First-principles data

| Crystal | Symmetry | Case | measured | Method | Remark | Result |
|---|---|---|---|---|---|---|
| Hg4S2SeTe | P3m1 | - | - | MACE-MPA-0 (machine-learned potential) | - | Hill-averaged shear modulus GH 13.26 GPa; polycrystalline Young's modulus (Hill) 35.84 GPa; elastic tensor component C11 57.46 GPa; elastic tensor component C12 33.66 GPa; elastic tensor component C13 27.41 GPa; elastic tensor component C33 70.83 GPa |
| Ba2TiVS6 | P-3m1 | - | - | GGA-PBE | - | mean atomic volume 23 Å³/atom |
| ordered In0.5Ga0.5Sb | P3m1 | - | - | PET-OMat-S (machine-learned potential) | without LO-TO splitting | highest optical phonon frequency at Γ 190 cm^-1 |
| titania | P3221 | - | TiO2 (P42/mnm): formation enthalpy -3.261 eV/atom (298 K, CODATA review of thermochemical data) | MS2 | doubtful: it includes the strain energy of another functional's geometry | heat of formation -3.1 eV/atom |
| L10 NiCu | P4/mmm | - | - | r²SCAN | doubtful | average DOS within approximately ±0.2 eV of the Fermi level 1.036 states/eV per atom |
| B2 AgZn | - | [111] axis strained uniaxially by -0.5% | unstrained AgZn (Pm-3m): volume 15.72 Å³/atom (diffraction) | GGA-PBE | - | mean atomic volume 16 Å³/atom |
| Y2SbTe2S | P-3m1 | - | - | GGA-PBE | - | heat of formation -1.0 eV/atom |
| CoCu3 | Pmm2 | - | - | GGA-PBEsol | - | lowest q = 0 optical phonon frequency ν_opt (minus sign if imaginary) 108.0 cm^-1 |